## NaInO2 (#166)
PBEsol results
computed band gap: 1.99 eV
expt.: band gap 3.9 eV (rhombohedral delafossite, powder, diffuse reflectance spectroscopy)

## BAs (#194), (0001) in-plane biaxial strain of +0.5%
GFN1-xTB (tight binding) results
computed band gap: 0.00 eV
expt.: unstrained BAs (zincblende, F-43m): band gap 1.82 eV

## MgCd2S2Se (P3m1)
GW (G₀W₀@PBE) results
computed band gap: 2.32 eV

## Ba2FeNbO6 (#123), P4/mmm ordering, 67% unlike pairs
TPSS results
computed band gap: 0.00 eV

## MgBe2As2 (#164)
PW91 results
computed band gap: 0.38 eV

## Li3Ag3Sn2 (#160), -1% strain applied along the [1-100] axis
rSCAN results
computed band gap: 0.00 eV

## Ta4Co6RhCu (Cm)
PBEsol results
computed band gap: 0.00 eV

## Y2Sc5GaN8 (#21)
PBEsol results
computed band gap: 0.25 eV

## BiSbS3, freestanding sheet, under an in-plane biaxial strain of +1.6%
optB88-vdW results
computed band gap: 0.75 eV

## RbGaH4 (#119), applied [001]–[110] shear of +4.5%
PBEsol results
computed band gap: 3.68 eV

## YZrPt4 (F-43m), at 15 GPa
PBE results
computed band gap: 0.00 eV

## wurtzite AlSb, -1.5% strain applied along the [0001] axis
HSE06@PBE results
computed band gap: 1.47 eV
expt.: unstrained AlSb (zincblende, F-43m): band gap 1.58 eV (300 K)

## montroydite (HgO) (#62)
r2SCAN+rVV10 results
computed band gap: 1.35 eV
expt.: band gap 1.9 eV (powder)

## BaSrBi4O12 (#10), in the unit cell of BaSrSb4O12
PBE0@PBE results
computed band gap: 4.12 eV

## Zr2GeSiO8 (#82), +1.2% strain applied along the [110] axis
HSE06@PBE results
computed band gap: 5.95 eV

## BaAl2HfO6 (#146), in the unit cell of BaFe2HfO6
PBEsol results
computed band gap: 3.55 eV